Formula	Symmetry	Case	Theory	Remark	Result	measured
SrBaHf2O6	Fm-3m	-	SCAN	-	m_e* 0.48 mₑ	-
NbHf2IrO8	Cmm2	+2.4% [100] uniaxial strain, lateral dimensions fixed	DFT (LDA)	-	hole eff. mass (directional harmonic avg.) 1.452 mₑ; ΔE vs. the undeformed cell 9.570 meV per atom; stress along the uniaxial loading direction (positive for tension) 11.11 GPa	-
germanium selenide (GeSe)	-	atomically thin sheet, in-plane strain: -1%, biaxial	DFT (LDA)	doubtful	ionisation energy 5.7 eV	-
magnesium phosphide (Mg3P2)	P-3m1	-	DFT-PBEsol	-	volume per atom 19 Å³ per atom	Mg3P2 (Pn-3m): volume = 20.75 Å³/atom (diffraction)
molybdenum disulfide (MoS2)	-	atomically thin sheet, in-plane strain: -1.6%, biaxial	SevenNet-l3i5 (machine-learned potential)	-	softest optical mode frequency at q = 0 (negative if unstable) 246.7 1/cm	-
PbAu2Ca2	P4/mbm	-	MACE-MPA-0 (machine-learned potential)	-	volume per atom 26 Å³ per atom	volume = 24.72 Å³/atom (293 K, diffraction)
Al2YLaO6	I-42m	uniaxial strain ∥ [100]: -0.8%	DFT-HSE06	-	theoretical electronic band gap 5.1 eV	-
tetragonal lead titanate	P4mm	-	DFT-PBEsol	-	softest optical mode frequency at q = 0 (negative if unstable) 89.32 1/cm; mean electronic dielectric constant ε_∞ 7.186; zero-frequency electronic refractive index (directional average) 2.681; double refraction (n_e − n_o) -0.109	electronic permittivity = 6.25, refractive index = 2.75 (tetragonal, at 589 nm)
ordered Al0.25In0.75P	P-43m	+2% [110] uniaxial strain, lateral dimensions fixed	DFT-PBEsol	-	hole eff. mass (directional harmonic avg.) 0.242 mₑ; ΔE vs. the undeformed cell 3.664 meV per atom; stress along the uniaxial loading direction (positive for tension) 2.410 GPa	-
CuIr	P-6m2	-	PET-OMat-S (machine-learned potential)	-	compression modulus 222 GPa	-
WTaSe4	C2/m	(100) biaxial strain, ε = +1.5%	PBE+D3(BJ)	-	volume per atom 21 Å³ per atom	-
PbSiN2	P3m1	-	r2SCAN+rVV10	-	volume per atom 15 Å³ per atom	-
ordered Ge0.125Si0.875	R3	(0001) biaxial strain, ε = -0.5%	DFT-PBEsol	-	ΔE vs. the undeformed cell 0.541 meV per atom; half-trace of the in-plane stress tensor (compression negative) -0.913 GPa	-
Nb2BiTaLi4O12	R3	uniaxial strain ∥ [0001]: -1.5%	optB88-vdW	-	m_e* 2.38 mₑ	-
AgNaCl2	P4/mmm	-	DFT-PBEsol	-	softest optical mode frequency at q = 0 (negative if unstable) 49.21 1/cm	-
WTaTiN3	Pm	pressure: 3 GPa	DFT-PBEsol	-	volume per atom 10 Å³ per atom	-
NiCoMn2	P4/mmm	-	MEAM (force field)	doubtful: it relaxed to a cell whose proportions differ from the given one's by over 8%; without LO-TO splitting	highest phonon wavenumber at q = 0 (without LO–TO splitting) 277 1/cm	-
CuAl	P4/mmm	(001) biaxial strain, ε = +2.25%	PBE+D3	doubtful	ΔE vs. the undeformed cell 4.270 meV per atom; half-trace of the in-plane stress tensor (compression negative) 2.604 GPa	-
CaF2-type cobalt disilicide	-	+2.4% [111] uniaxial strain, lateral dimensions fixed	DFT-PBE	-	density of electronic states g(E) within roughly 0.2 eV on either side of the Fermi level 0.349 states/eV per atom; mean Fermi speed 7.359 10⁵ m/s	-
ordered Si0.5Ge0.125Sn0.375	P2	(001) biaxial strain, ε = -2%	DFT-PBE	-	theoretical electronic band gap 0.0 eV	-
HgZnSiS4	I-4	-	DFT-HSE06	-	theoretical min. direct gap 3.050 eV	-
InMg	P-6m2	-	DFT-PBE	without LO-TO splitting	highest phonon wavenumber at q = 0 (without LO–TO splitting) 217 1/cm	-
AuAg5Cl6	R3	-	GFN1-xTB (tight binding)	without LO-TO splitting	highest phonon wavenumber at q = 0 (without LO–TO splitting) 230 1/cm	-
TiCo	Pm-3m	-	DFT-PBEsol	-	formation enthalpy -0.4 eV atom⁻¹	formation enthalpy = -82.6 kJ/mol (298 K, direct synthesis calorimetry)